First-principles data

## CsZn4SbTe3O16 (P-1)
PBEsol results
density: 5.64 g/cm³
energy above competing phases: 53 meV/atom

## GaVSiO5 (Pnma)
r2SCAN results
bulk modulus: 155 GPa

## K2Th2O5 (C2/m)
PBEsol results
net moment: 0.0 μB per atom

## stannite Cu2CdSnS4 (I-42m), (001) surface
the study of adsorption in HSE06+D4 (starting from r2SCAN+rVV10's structures) results
adsorption energy of O by HSE06+D4: 2.56 eV
adsorption energy of S by HSE06+D4: 1.14 eV
adsorption energy of O less that of S by HSE06+D4: 1.42 eV

## TiNbTe4 (C2/m)
r2SCAN+D4 results
energy of formation: -0.7 eV per atom

## BeZn2Te3 (Cmc2_1)
r2SCAN+rVV10 results
net moment: 0.0 μB per atom

## NaK3O (210) surface (Pm-3m)
r2SCAN results
surface energy: 0.0 J/m²

## SrAg2GeS4 (I222)
HSE06 results
computed band gap: 1.4 eV
observed: SrAg2GeS4 (tetragonal Ag2BaGeS4 type, I-42m): band gap = 1.73 eV (powder, diffuse reflectance)

## Rb2TlAsO3 (P213)
r2SCAN results
net moment: 0.0 μB per atom

## CuCr2O4 (I41/amd), (001) surface
r2SCAN+U results
work function: 4.9 eV

## orthorhombic perovskite lanthanum gallate
r2SCAN results
binding energy of a hydrogen-like donor: 12.03 meV
orbital radius of a hydrogen-like donor: 22.2 Å
static permittivity that screens a point charge: 26.9

## WPO5F (P2_1/c)
HSE06+D3 results
computed band gap: 4.0 eV

## PtGe5As2 (P-1), (012) surface
r2SCAN+rVV10 results
surface energy: 1.2 J/m²

## ZnBeGe2N4 (I-4)
r2SCAN results
bulk modulus: 197 GPa

## U2Tl7KO10 (Pm)
r2SCAN results
shear modulus: 19 GPa
Young's modulus: 49 GPa

## InMg2CuSe4 (110) surface (Cm)
r2SCAN+rVV10 results
surface energy: 0.6 J/m²

## Hf4Au3K5O12 (P-62m)
r2SCAN results
shear modulus: 39 GPa
Young's modulus: 103 GPa

## Mo6PrSe8 Chevrel phase (11-20) surface
r2SCAN results
remark: on (11−20), nearest to Mo and Se
energy of CH4's fragments side by side in r2SCAN: 1.15 eV

## HfMgS2 (10-10) surface (P6_3/mmc)
r2SCAN results
work function: 3.0 eV

## CuY2LuO6 (Cmme)
r2SCAN results
bulk modulus: 154 GPa

## V3Y4SiO16 (P-4m2)
r2SCAN+U results
volume: 13 Å³ per atom

## ordered MgSe0.5S0.5 (Pnma)
r2SCAN results
bulk modulus: 46 GPa

## Zr2Ti3Si4 (P41212)
r2SCAN results
density: 4.99 g/cm³
energy above competing phases: -79 meV/atom
cohesive energy: 5.86 eV/atom
states at Fermi level: 0.58 per eV per atom

## NaSiBO4 (P1)
r2SCAN results
density: 2.91 g/cm³
energy above competing phases: 13 meV/atom
cohesive energy: 6.04 eV/atom